Simulation summary

- Nb2S5(010) surface in Pmmn, 22.6 Å film: PET-OMAD-S (machine-learned potential) surface energy 0.56 J m⁻²
- indium monotelluride in R3m: vdW-DF volume per atom 40.9 Å³ per atom [expt.: InTe (Fm-3m): volume = 29.22 Å³/atom (diffraction)]